Calculated properties

formula  space group  case  theory  remark  result  measured
Li4VO4F  #9  -  HSE06  or more  largest principal electron effective mass (HSE06) 50 mₑ  -
MgSnAsP  #24  -  r2SCAN  -  energy of the next band above the CBM at the same k-point, relative to the CBM 0.53 eV; minimum splitting between the top two valence bands near the VBM 0.01 eV; hole effective mass in the lightest direction 0.56 mₑ; largest principal effective mass of holes 0.63 mₑ; absolute VBM offset between spin channels 0.00 eV; splitting between the top two valence bands at the VBM 0.06 eV  -
MgAgIn14  P4/mmm  -  r2SCAN with the coupling to phonons  -  linear specific heat coefficient γ_el (r2SCAN, incl. any SOC correction) 28.03 mJ/(mol K²)  -
FeGa  #123  -  r2SCAN  -  cell volume per atom 13.0 Å³/atom  FeGa (R-3m): volume = 13.33 Å³/atom (diffraction)
NaMnCl4 (11-1)  #13  -  r2SCAN+rVV10  -  specific surface energy 0.19 J m⁻²  -
LiCuGa2Te4  #82  -  Boltzmann equation in r2SCAN+rVV10  -  ratio of coherence conductivity κ_c to total lattice thermal conductivity κ_L at 300 K (BTE with the r2SCAN functional) 1.00 %; ratio of largest to smallest principal lattice thermal conductivity at 300 K from the phonon Boltzmann equation at the r²SCAN level 1.03; κ_lat along the lowest-conductivity axis (T = 300 K, BTE, r²SCAN) 7.69 W/(m·K); average frequency-normalised phonon linewidth at 300 K (Boltzmann transport, r2SCAN) 1.40 %; average κ_lat (r2SCAN+vdW, 300 K) 7.76 W/(m·K)  -
PdSe  P42/m  -  r2SCAN  -  formation enthalpy -0.39 eV atom⁻¹  -
InGaAl2O6  C2/c  (100) surface  r2SCAN  -  specific surface energy 0.62 J m⁻²  -
Pr12MgNi6 (411)  #204  spin polarisation off  r2SCAN  -  work function Φ 2.76 eV  -
ZrCuSn2  P4/nmm  -  Ziman's formula (on r2SCAN's electron-phonon coupling, with PBEsol's spin-orbit correction)  -  (1/ρ)(dρ/dT) of the phonon-limited resistivity at 300 K in r2SCAN with any SOC correction 0.351 % per K  -
La4Te3S  #166  -  r2SCAN+rVV10  -  formation enthalpy -1.98 eV atom⁻¹  -
ScNi4Si2  #136  -  r2SCAN  -  shear modulus G 71 GPa; Young's modulus E 189 GPa  -
yttrium oxytelluride (105)  #139  -  r2SCAN  -  specific surface energy 0.83 J m⁻²  -
LaPtAg  #63  -  PBEsol  -  bulk modulus B_0 88 GPa  -
Y2GaSe  #63  temperature: 300, grain: 1  Boltzmann equation in the hybrid HSE06  without scattering by electrons; metallic, and in good metals electrons carry most of the heat; the lattice part leaves out scattering by electrons, so may be too high  orientationally averaged κ_ph at T = 300 K from the BTE with HSE06 force constants 11.03 W/(m·K); smallest principal value of the HSE06 BTE lattice thermal conductivity tensor at 300 K 6.15 W/(m·K); HSE06 Boltzmann-transport lattice thermal conductivity anisotropy (highest/lowest direction) at 300 K 2.28; κ_l,avg (grain size 1 nm, 300 K, BTE/HSE06) 0.723 W/(m·K)  -
spinel manganese ferrite  #227  temperature: 300  r2SCAN+U  without scattering by spins  lattice thermal conductivity along the most conductive direction at 300 K (BTE, r2SCAN+U) 17.52 W/(m·K); average κ_L at 300 K without isotope scattering (r2SCAN+U, phonon BTE) 17.56 W/(m·K); a-axis lattice thermal conductivity κ_lat at 300 K (r2SCAN+U, phonon BTE) 17.52 W/(m·K); b-axis κ_L at 300 K from the phonon BTE with r2SCAN+U 17.52 W/(m·K); κ_ph ∥ c (300 K, BTE, r2SCAN with Hubbard U) 17.52 W/(m·K)  -